Computed values

formula & symmetry & functional & result & observed \\
\hline
B2 YMg & Pm-3m & r2SCAN+rVV10 & bulk modulus 45 GPa & bulk modulus 42 GPa (Voigt average from measured stiffnesses) \\
CaSnO3 & Pnma & HSE06+D3 & theoretical bandgap energy 4.5 eV & band gap 4.4 eV (powder, diffuse reflectance) \\